Compound, Symmetry, System, Method, Remark, Result, lab value
trigonal Ge3Te2Se, "P-3m1, trigonal", -, HSE, -, calculated smallest valence-to-conduction band separation at the same k-point 0.42 eV; bandgap calculated with spin–orbit coupling (SOC) 0.27 eV, -
CdGa2Se2S2, C2, -, r²SCAN, -, B0 41 GPa, -
monoclinic SnCdCu2Te3S, "Cm, monoclinic", -, HSE, -, calculated band gap Eg 0.73 eV, -
Sc7As2Te2, Imm2, (010) surface, RPBE, "on the Sc side of (010), next to Sc", "ΔE‡(H2O* dissociation, RPBE) 0.31 eV; RPBE energy of the H2O dissociation transition state relative to the gas-phase molecule and clean surface -0.54 eV; DFT-RPBE energy of side-by-side H2O dissociation products -3.39 eV", -
rhombohedral SnZnF6, "R-3, rhombohedral", -, r²SCAN, -, cell volume per atom 13.3 Å^3/atom, volume 13.55 Å³/atom (diffraction)
rhombohedral GeSb2Te4, "R3m, rhombohedral", -, r2SCAN+D4, -, formation enthalpy -0.10 eV per atom, GeSb2Te4 (phase not stated): formation enthalpy -92 kJ/mol
tetragonal Zr8C4O, "P-4m2, tetragonal", hydrogen interstitial defect, r²SCAN, -, binding energy of an extra hydrogen atom to the host lattice 0.91 eV; relaxation volume of one H interstitial -0.4 Å³; change in total magnetic moment of the cell on adding one H atom 0.00 μB, -
orthorhombic Sr2As2S5, "Pca21, orthorhombic", -, r2SCAN+rVV10, -, modulus of rigidity 20 GPa; Young's modulus of elasticity 50 GPa, -
hexagonal OsNiNb(11-20) slab, "P63/mmc, hexagonal", -, "RPA, on RPBE's structures", -, OH adsorption energy (RPA) -1.60 eV, -
monoclinic In4Bi2S9, "P21/m, monoclinic", -, HSE06 with spin-orbit coupling, -, calculated band gap Eg 2.17 eV, -
monoclinic CoU2Ge2(20-1) slab, "C2/m, monoclinic", -, r²SCAN, -, surface energy 0.99 J/m^2, -
orthorhombic VZn2N3, "Cmc21, orthorhombic", -, "the study of doping limits (r2SCAN, against HSE06's band edges)", -, n-type Fermi-level pinning position below the conduction band edge -0.44 eV; p-type pinning energy relative to the VBM 1.07 eV, -
Heusler SnMnPd2(111) slab, -, -, r²SCAN, -, work function φ 3.84 eV, -
double perovskite OsFeCa2O6, -, -, r²SCAN, -, formation enthalpy -2.25 eV per atom, -
tetragonal Ru4CaB4(110) slab, "P42/n, tetragonal", -, the study of adsorption in HSE06+D4 (starting from r2SCAN's structures), -, E_ads(H) from HSE06+D4 -0.96 eV, -
cubic AlNbRh2, "Fm-3m, cubic", -, r²SCAN, -, largest atomic magnetic moment 0.39 μB; volume magnetization μ0M 0.21 T; modulus of the electron spin polarization P(EF) 18 %; energy change from FM to the most stable non-FM ordering 5 meV per magnetic atom, -
Pt3In2, P63/mmc, "(0001) surface, sites: 2", "RPA, on RPBE's structures", -, CO adsorption energy (RPA) -0.85 eV, -
Cd4ZnTe5, R3m, -, NEVPT2, -, ligand-field excitation energy to the ⁴T_1(F) state of cobalt(II) 0.582 eV; E(⁴T_1(P)) of Co²⁺ 2.21 eV, -
triclinic ordered Ge0.3125Si0.6875, "P1, triclinic", boron interstitial defect, r²SCAN, -, relaxation volume of one B interstitial 2.4 Å³; change in total magnetic moment of the cell on adding one B atom 1 μB, -
tetragonal Ga2Nb3, "P4/mbm, tetragonal", "neutral niobium vacancy, Nb-rich conditions", r²SCAN, -, defect formation enthalpy ΔHf 3.42 eV, -
monoclinic NiMg2Ge2(20-1) slab, "C2/m, monoclinic", NSP calculation, r²SCAN, -, surface energy 0.81 J/m^2, -
Cs2HgTe, Fm-3m, -, G0W0 from r2SCAN (with r2SCAN's spin-orbit coupling added), -, "calculated direct bandgap Eg,dir (G0W0 with SOC) 2.94 eV; smallest vertical gap minus band gap by single-shot GW including spin-orbit effects 0.17 eV", -
orthorhombic Sn7Ag24Cu, "Imm2, orthorhombic", -, r²SCAN, -, cell volume per atom 18.5 Å^3/atom, -
As, Fm-3m, no spin, r²SCAN, -, formation enthalpy 0.76 eV per atom, As (yellow): formation enthalpy 14.6 kJ/mol (relative to gray arsenic)
triclinic Al7CoGd8O24(1-10) slab, "P-1, triclinic", -, r²SCAN, -, surface energy 1.70 J/m^2, -
orthorhombic MgSrO2, "Pnma, orthorhombic", -, "the study of doping limits (r2SCAN, against HSE06's band edges)", -, n-type Fermi-level pinning position below the conduction band edge -0.06 eV, -
Rb2NaAu2, C2/c, -, r²SCAN, -, formation enthalpy -0.27 eV per atom, -
Nb3Ge, P42/n, -, r2SCAN+rVV10, -, B0 189 GPa, -
tetragonal InCd2CuSe4, "I-42m, tetragonal", -, DD-r2SCANH with spin-orbit coupling, -, calculated band gap Eg 0.89 eV, "InCd2CuSe4 (alloy, F-43m): band gap 1.05 eV"
rhombohedral Ho2SiI2, "R-3m, rhombohedral", -, HSE, 4f levels left out, calculated smallest valence-to-conduction band separation at the same k-point 0.86 eV, -
tetragonal PdTl2Br4, "P4/mmm, tetragonal", -, HSE, -, calculated smallest valence-to-conduction band separation at the same k-point 2.04 eV, -
monoclinic Cu16Bi7SeO32, "C2, monoclinic", -, r2SCAN+U, the magnetic order is undecided, largest atomic magnetic moment 0.64 μB; volume magnetization μ0M 0.05 T; modulus of the electron spin polarization P(EF) 84 %; energy change from FM to the most stable non-FM ordering -4 meV per magnetic atom, -